DFT results

* PbSi2C3 (No. 44), +2.4% uniaxial deformation along [010]: PBEsol electron band mass 0.24 mₑ
* ZrTaN2 (No. 174): PBEsol formation energy per atom -1.54 eV/atom
* PbHfSr2O6 (No. 12): PBE (remark: doubtful) hole effective mass (harmonic mean over directions) 2.237 mₑ
* tetragonal GaMn3: r²SCAN N(E) within ~0.2 eV of EF 0.544 states/eV per atom, mean Fermi speed 3.542 10⁵ m/s, spin polarization ratio near the Fermi energy -59.76 %, maximum spin magnetic moment on a single atom 3.379 Bohr magnetons [measured: ordered moment = 3 μB (powder, for Mn, neutron diffraction)]
* hexagonal close-packed Mg, (10-10) in-plane biaxial strain of +3%: PBE+D3(BJ) (remark: without LO-TO splitting) ω_max(Γ) 252 cm^-1 [measured: unstrained Mg (hcp, P63/mmc): highest zone-centre phonon = 7.23 THz (290 K, Γ3+ mode, from force-constant fit to measured phonon data)]
* TaFePb2O6 (No. 225): r²SCAN net magnetization 0.00 μ_B/atom
* FeAl (Pm-3m): PBEsol lattice parameter along the a axis 2.845 angstrom, ρ 5.972 g/cm³, mean distance to the closest neighbouring atom 2.464 angstrom, minimum distance from Al to its nearest neighbors 2.464 angstrom, longest Al bond length in the first coordination shell 2.464 angstrom [measured: a = 2.903 Å (CsCl type), density = 5.6 g/cm³]
* Sn2AuSb2 (No. 41), (001)-plane biaxial strain: +2%, cell clamped out of plane: PBEsol mean distance to the closest neighbouring atom 2.871 angstrom, minimum distance from Au to its nearest neighbors 2.871 angstrom, longest Au bond length in the first coordination shell 3.006 angstrom